First-principles data

Rb4TlF5 (I4) by HSE06 hybrid DFT -> calculated electronic band gap 5.76 eV
MnGa2Te3S (P1) by r2SCAN+rVV10 -> calculated electronic band gap 1.46 eV
CdSbS2Cl (Pnma) by HSE06 hybrid DFT -> calculated electronic band gap 2.41 eV
Fe6Pd12Au (R-3) by r2SCAN meta-GGA -> calculated electronic band gap 0.00 eV
CsNaCeBr6 (P-31c) by HSE06 hybrid DFT -> calculated electronic band gap 2.72 eV
Cr3Rh4Ir (I4/mmm) by r2SCAN meta-GGA -> calculated electronic band gap 0.00 eV
LaY2ScP4 (P2/m) by HSE06 hybrid DFT -> calculated electronic band gap 0.00 eV
Ce2Pt9Al16 (Immm) by r2SCAN meta-GGA -> calculated electronic band gap 0.00 eV
panichiite (ammonium stannic chloride) by r2SCAN+rVV10 -> calculated electronic band gap 3.00 eV
AgSc2S4 (Fd-3m) by HSE06 hybrid DFT -> calculated electronic band gap 0.00 eV
Mg4Pd7Pt (P-1) by r2SCAN meta-GGA -> calculated electronic band gap 0.00 eV
Cr2TiO5 (Cmcm) by GW (G0W0@r2SCAN) -> calculated electronic band gap 2.52 eV
K8SrPo6 (I-42m) by r2SCAN+rVV10 -> calculated electronic band gap 0.00 eV
NiMnSnTe3 (Cmcm) by HSE06 hybrid DFT -> calculated electronic band gap 0.00 eV
CaSnGe (Cmcm) by HSE06 hybrid DFT -> calculated electronic band gap 0.00 eV
La4O4Se2S (Amm2) by HSE06 hybrid DFT -> calculated electronic band gap 2.53 eV
Sr2CaSe3 (Immm) by HSE06 hybrid DFT -> calculated electronic band gap 3.02 eV
BiI2Br (C2/m) by HSE06 hybrid DFT -> calculated electronic band gap 2.91 eV
C12H12NaO12Tb (C2221) by HSE06 hybrid DFT (remark: 4f levels left out) -> calculated electronic band gap 3.77 eV
manganese aluminum germanide (Amm2) by HSE06 hybrid DFT -> calculated electronic band gap 0.00 eV [measured: MnAlGe (P4/nmm): band gap = 0 eV (metallic, no gap)]
C5H8N4O6 (P-1) by r2SCAN+rVV10 -> calculated electronic band gap 2.34 eV
BaPd2GaSn (P4/nmm) by r2SCAN meta-GGA -> calculated electronic band gap 0.00 eV
Sr3IO7 (Cm) by HSE06 hybrid DFT -> calculated electronic band gap 2.90 eV
CuPtSnS4 (Imma) by HSE06 hybrid DFT -> calculated electronic band gap 0.00 eV